DFT results

Task: estimate the HSE06@PBE result for elpasolite Cs2LiYCl6 (Fm-3m) (+1% biaxial strain in the (110) plane, other dimensions held).
Answer: calculated band gap 6.56 eV
When unstrained Cs2LiYCl6 (Fm-3m) is measured, the band gap is 7.5 eV (estimate from optical spectroscopy).

Task: estimate the WC result for CoPtCu2 (P2/m) (on the lattice of CoPtNi2).
Answer: calculated band gap 0.00 eV

Task: estimate the DFT-PBEsol result for Re3Co5 intermetallic (Pmm2, orthorhombic) (+1.2% (010) biaxial strain).
Answer: calculated band gap 0.00 eV

Q: What does DFT-PBEsol give for La2ScTiO6 (lanthanum scandium titanium oxide) (Pm, monoclinic) (remark: doubtful: the gap is so narrow that the bands may be crossed or inverted)?
A: The calculated band gap is 0.02 eV.

Task: estimate the PBE0@PBE result for La4Zr3O12 (lanthanum zirconium oxide) (R-3, rhombohedral).
Answer: calculated band gap 6.60 eV

Task: estimate the GFN1-xTB (tight binding) result for ordered WS0.75Se1.25 (P3m1, trigonal).
Answer: calculated band gap 1.36 eV

Task: estimate the DFT (LDA) result for FeAl2F9 (iron aluminum fluoride) (P-3m1, trigonal) (-1% (0001) biaxial strain).
Answer: calculated band gap 2.01 eV

Task: estimate the HSE06@PBE result for In4TeSeS2 (P3m1) (P3m1 order with 0% unlike pairs).
Answer: calculated band gap 0.80 eV

Task: estimate the DFT-PBEsol result for In2GaAsSb2 (C2, monoclinic) (C2-type order, 56% pairs of dissimilar atoms).
Answer: calculated band gap 0.00 eV

Q: What does SCAN give for BaFe2TiO6 (barium iron titanium oxide) (R3, rhombohedral) (ε_[0001] = +1%, uniaxial)?
A: The calculated band gap is 1.44 eV.

Q: What does DFT-HSE06 give for La3AgSiS7 (P63, hexagonal)?
A: The calculated band gap is 2.82 eV.

Q: What does DFT-PBEsol give for Sr2TiNbO6 (strontium titanium niobium oxide) (P4/mmm, tetragonal) (keeping the Sr2ZrNbO6 lattice)?
A: The calculated band gap is 0.00 eV.

Task: estimate the HSE06@PBE result for Al2Ga6Te3Se3S2 (Pm, monoclinic) (at 3 GPa).
Answer: calculated band gap 1.22 eV

Q: What does DFT-PBE give for Pd2Te2SeS (P3m1, trigonal) (P3m1-type order, 12% pairs of dissimilar atoms)?
A: The calculated band gap is 0.00 eV.

Q: What does RPBE give for TaV4Mo intermetallic (F-43m, cubic)?
A: The calculated band gap is 0.00 eV.

Q: What does PBE0 give for Cs2AgScCl6 (cesium silver scandium chloride) (Fm-3m, cubic)?
A: The calculated band gap is 5.65 eV.